First-principles data

ordered Si0.5Ge0.5 (R-3m) | GFN1-xTB (tight binding) | volume 23.0 Å³/atom
ordered Ga2Te1.5Se1.5 (P1), pressurized to 4 GPa | HSE06 | volume 26.0 Å³/atom
Pt3Al (Fm-3m) | r2SCAN | volume 15.1 Å³/atom
ordered In0.25Ga0.75As0.25Sb0.75 (R3m), -3% biaxial strain parallel to (0001) | r2SCAN | volume 27.6 Å³/atom
Ba2Au2Sn (Immm), +1.5% biaxial strain in the (100) plane | HSE06 | volume 31.1 Å³/atom
Sc4Co (P-1) | PBEsol | volume 20.0 Å³/atom
SO2 (Aea2), pressurized to 3 GPa | LDA | volume 13.2 Å³/atom [measured: SO2 (Aea2) at ambient pressure: volume 18.45 Å³/atom (143 K, diffraction)]
NbLaSr2O6 (C2/m) | r2SCAN | volume 15.2 Å³/atom
CaSrAsI (R3m) | PBEsol | volume 32.3 Å³/atom
AuCrTe4 (P2/m) | PET-OMat-S (machine-learned potential) (remark: not the ground state) | volume 28.4 Å³/atom
BBr3 (P63/m) | rVV10 | volume 29.4 Å³/atom [measured: volume 30.65 Å³/atom (diffraction)]
ZnCaSi (Cmcm) | PET-MAD-S 1.6 (machine-learned potential) | volume 21.1 Å³/atom
NiAg2Si (P6_3/mmc) | PBEsol | volume 14.8 Å³/atom
BaSrNH (R3m) | r2SCAN-L | volume 21.6 Å³/atom
corundum-type V2O3 (R-3c) | r2SCAN+D3(BJ)-ATM | volume 9.9 Å³/atom [measured: volume 9.86 Å³/atom (diffraction)]
ordered Hg0.5Zn0.5Te (I-42d), pressurized to 4.5 GPa | PBEsol | volume 28.6 Å³/atom
InLu3C2F4 (Cm) | r2SCAN (remark: doubtful: two programs disagree under PBEsol) | volume 13.8 Å³/atom
AlZnY2 (P4/mmm) | HSE12s | volume 23.4 Å³/atom
TiHf2Sb (P4/mmm) | MS1 | volume 20.4 Å³/atom
AgNaTe (F-43m) | PBEsol | volume 26.1 Å³/atom
AlTa4Ge (I422) | PET-OMat-S (machine-learned potential) | volume 17.1 Å³/atom
Mo2Ti (Cmmm) | EAM (force field) | volume 16.1 Å³/atom
reidite (ZrSiO4) (I4_1/a), pressurized to 15 GPa | PET-MAD-S 1.6 (machine-learned potential) | volume 9.3 Å³/atom [measured: ZrSiO4 (I41/a) at ambient pressure: volume 9.81 Å³/atom (diffraction)]
Ga3Cu2La (P6/mmm), +0.8% biaxial strain parallel to (10-10) | HISS | volume 17.6 Å³/atom